r²SCAN predicts that In4ZnAs4S [R3m] has a volume per atom of 27 Å3/atom.
r²SCAN gives InGaZnO4 [R3m] a volume per atom of 12 Å3/atom.
Experiment gives Pb2Y (Cmcm) a volume of 27.77 Å³/atom (diffraction). r2SCAN+SOC predicts that Pb2Y [Cmcm] has a volume per atom of 28 Å3/atom.
LDA gives HfCo3 [Pm-3m] (remark: doubtful) a volume per atom of 12 Å3/atom.
In the lab, unstrained Ca2SiO4 (P21/c) shows a volume of 12.32 Å³/atom (diffraction). MACE-MPA-0 (machine-learned potential) predicts that K2NiF4-type Ca2SiO4 [I4/mmm] (biaxial ε∥ = +1%, (100) plane) has a volume per atom of 11 Å3/atom.
LDA predicts that GaPdRuTi [I-4m2] has a volume per atom of 14 Å3/atom.
HSE12 predicts that Lu2Se3 [C2/c] has a volume per atom of 27 Å3/atom.
PBEsol gives ZnCd2Se2Te [I-4m2] a volume per atom of 28 Å3/atom.
optPBE-vdW gives Zn2BeS3 [Imm2] a volume per atom of 18 Å3/atom.
revTPSS gives MoRu2RhAl2 [P4mm] a volume per atom of 14 Å3/atom.
r2SCAN0 predicts that Hf2ZrS6 [Cm] has a volume per atom of 23 Å3/atom.
PBEsol gives Hf2SnSb3 [P-4m2] (+2.25% biaxial strain in the (100) plane) a volume per atom of 24 Å3/atom.
PET-OMat-S (machine-learned potential) predicts that Al2In4NAs5 [Pm] has a volume per atom of 25 Å3/atom.
r²SCAN gives BaBO3 [P1] (at 4.5 GPa) a volume per atom of 14 Å3/atom.
AM05 gives Zn2LiNaCs2O4 [Cm] a volume per atom of 16 Å3/atom.
In the lab, CsIO3 (R3m) shows a volume of 20.37 Å³/atom (296 K, diffraction). r²SCAN predicts that CsIO3 [Pmn21] has a volume per atom of 20 Å3/atom.